Computed values

Calculations on Cs24Pr7YO24 (Cm) with r2SCAN0 yield a formation energy of -1.95 eV/atom.

Calculations on Ta2FeAl3 (P63/mmc) with DFT (r2SCAN) yield a root-mean-square Fermi velocity of 3.32 10⁵ m/s, a plasma frequency along a of 2.57 eV, a plasma frequency along b of 2.57 eV and a plasma frequency along c of 2.66 eV.

Calculations on Fe3Pt7(110) surface (No. 12) with DFT (r2SCAN) yield a surface energy of 1.96 J/m2.

With r2SCAN+rVV10, we obtain for germanium ditelluride (No. 43) a shear modulus of 10 GPa and a Young's modulus of 25 GPa.

With DFT (r2SCAN), we obtain for YMn2B6 (No. 71) a magnetic moment of 0.00 μB/atom.

Calculations on Zr2TiN(0001) surface (No. 194) with the study of adsorption in HSE06+D4 (starting from r2SCAN's structures) yield an adsorption energy of CO by HSE06+D4 of -4.014 eV.

With r2SCAN+rVV10, we obtain for CuHg2GaSe4 (No. 82) a bulk modulus of 62 GPa.

Calculations on LaLuO3 (Pnma) with an optimally tuned hybrid with spin-orbit coupling yield a calculated band gap of 6.99 eV. Measurements on LaLuO3 (Pnma) find an optical gap of 5.6 eV (at an unstated temperature, on a single crystal).

With DFT (r2SCAN), we obtain for the (001) surface of ErAgTe2 (P-421m) an adsorption energy of NH3 by r2SCAN of -1.26 eV.

With DFT (r2SCAN), we obtain for Zr2SeS2(100) surface (No. 70) a work function of 3.99 eV.

With r2SCAN0, we obtain for Sr24Hf5VO36 (No. 2) (remark: the magnetic order is undecided) a largest atomic moment of 0.79 μB and a magnetisation of 0.01 T.

With r2SCAN+rVV10, we obtain for arsenopyrite-type RuSbTe a density of 8.75 g/cm³, an energy above competing phases of -36 meV/atom and a cohesive energy of 4.39 eV/atom. Measurements on it find a density of 8.87 g/cm³ (arsenopyrite type, 298 K, X-ray density).

Calculations on BiNiO3 (P-1) with r2SCAN+U+rVV10 yield a magnetic moment of 0.00 μB/atom.

Calculations on C14 ZrFe2 (P63/mmc) with DFT (r2SCAN) yield a magnetic moment of 1.22 μB/atom. When ZrFe2 (MgCu2 type, Fd-3m) is measured, the saturation moment per atom is 1.03 μB.

Calculations on BaYAuSe3 (No. 63) with hybrid DFT (HSE06) yield a calculated band gap of 1.95 eV.

With hybrid DFT (HSE06), we obtain for Sb2TeSe2 (No. 160) a calculated band gap of 0.50 eV.

With DFT (r2SCAN), we obtain for interstitial Cu in Mn2Fe(CN)6 (P-31m) a binding energy of one added Cu atom of -2.17 eV, a volume that one added Cu atom takes up of 7.9 Å³ and a change of the cell's net moment with one Cu atom added of 1 μB.

With RPBE, we obtain for CuCdGaS3(010) surface (No. 8) an adsorption energy of H by RPBE of 0.61 eV.

Calculations on Y16Zn7SnS32 (P-43m) with r2SCANh yield a magnetic moment of 0.00 μB/atom.

With r2SCAN+U, we obtain for LaMoO4 (C2/c) a largest atomic moment of 0.48 μB, a magnetisation of 0.00 T and a lead of parallel spins over the best other order of -2 meV per magnetic atom.

Calculations on SrBe3O4 (No. 190) with DFT (r2SCAN) yield a density of 3.65 g/cm³, an energy above competing phases of -10 meV/atom and a cohesive energy of 6.06 eV/atom.

Calculations on ordered Ga0.875Al0.125As (No. 216) with DFT (r2SCAN) yield a bulk modulus of 73 GPa.

Calculations on HfNb4C4(001) surface (No. 87) with DFT (r2SCAN) yield a surface energy of 1.80 J/m2.

Calculations on HfTi2(21-30) surface (No. 191) with DFT (r2SCAN) yield a work function of 3.98 eV.

With r2SCANh, we obtain for Sc3BiO (No. 221) (remark: the magnetic order is undecided) a largest atomic moment of 0.55 μB, a magnetisation of 0.47 T and a lead of parallel spins over the best other order of 18 meV per magnetic atom.

Calculations on Ca7Cu16ZnS16(001) surface (No. 5) with DFT (r2SCAN) yield a surface energy of 0.43 J/m2.

Calculations on Y2Ir2Ge (No. 71) with DFT (r2SCAN) yield a formation energy of -0.92 eV/atom.

Calculations on CuAlTeSe (No. 24) with DFT (r2SCAN) yield a density of 5.06 g/cm³, an energy above competing phases of 26 meV/atom and a cohesive energy of 3.64 eV/atom.

With DFT (PBEsol), we obtain for Sc2Zr3N4(10-13) surface (No. 164) a work function of 2.96 eV.

With DFT (r2SCAN), we obtain for Mg5Ag4 (No. 139) a bulk modulus of 65 GPa.

With r2SCAN+rVV10, we obtain for Sr3Zn2Bi4 (No. 12) a shear modulus of 20 GPa and a Young's modulus of 51 GPa.

Calculations on Sr2Zr3O8 (C2/m) with hybrid DFT (HSE06) yield a calculated least direct gap of 5.70 eV.